Computed values

At the HSE06@PBE level, monoclinic ordered Ga0.75Al0.25As (Cm, #8) shows a theoretical E_g of 1.37 eV. When Ga0.75Al0.25As (alloy, F-43m) is measured, the band gap is 1.81 eV (film, 300 K, direct, reflectivity).

According to DFT-LDA, tetragonal URh5Al2 (I4/mmm, #139) has a theoretical E_g of 0.00 eV.

According to LAK, tetragonal Al3Sc2In2N7 (I4/mmm, #139) (-0.75% isotropic strain within the (001) plane) has a theoretical E_g of 1.12 eV.

According to r²SCAN, orthorhombic InYS2 (Cmme, #67) has a theoretical E_g of 0.00 eV.

At the MS1 level, orthorhombic phosphorus oxybromide (Aem2, #39) shows a theoretical E_g of 3.71 eV.

According to HSE, tetragonal MoNi2Ag (P4/mmm, #123) has a theoretical E_g of 0.00 eV.

According to WC, hexagonal MoC2 (P6/mmm, #191) (in the MoB2 lattice) has a theoretical E_g of 0.00 eV.

At the DD-r²SCANH level, rhombohedral Ca6W2N6O (R-3, #148) (at 9 GPa) shows a theoretical E_g of 2.29 eV.

According to PBEsol+DMFT, tetragonal HfTiGe2O8 (I-4, #82) (+0.8% isotropic strain within the (001) plane) has a theoretical E_g of 3.78 eV.

At the DD-r²SCANH level, MgIn2Se2Te2 (C2) (-2.4% biaxial strain in the (001) plane) shows a theoretical E_g of 2.19 eV.

According to r²SCAN, monoclinic Nb2V2Si3 (C2/m, #12) has a theoretical E_g of 0.00 eV.

At the HSE level, tetragonal BaCu2O2 (I4_1/amd, #141) (+3% isotropic strain within the (001) plane) shows a theoretical E_g of 2.43 eV.

According to rev-vdW-DF2, tetragonal sodium lanthanum titanate (P4/mmm, #123) (-1% isotropic strain within the (100) plane) has a theoretical E_g of 1.89 eV.

According to HSE, monoclinic Na3Mn2BiO6 (C2, #5) (+1.5% isotropic strain within the (001) plane) has a theoretical E_g of 2.31 eV.

At the rMGGAC level, orthorhombic Ag2SiSeTe2 (Cmc2_1, #36) shows a theoretical E_g of 1.22 eV.

According to GW (G0W0@PBE), rhombohedral Ba2BiTaO6 (R-3, #148) ([11-20] axis strained uniaxially by -2.4%) (remark: doubtful: the cells may differ in a second way, such as a distortion that only some of them made, so their differences needn't come from the stated change) has a theoretical E_g of 3.27 eV. In experiments on Ba2BiTaO6 (R-3), the band gap is 3.2 eV (film, 40 nm, optical absorption).